Computed values

Ba2IrO4 (I4/mmm), +2% biaxial strain parallel to (001) by r2SCAN meta-GGA => out-of-plane strain ε⊥ for the (001) orientation -1.186 %
MgSc2S4 (R-3m) by r2SCAN+D3(BJ) => calculated minimum direct band gap 2.642 eV; vs measured: MgSc2S4 (Fd-3m): band gap 3.0 eV (powder, 300 K, optical)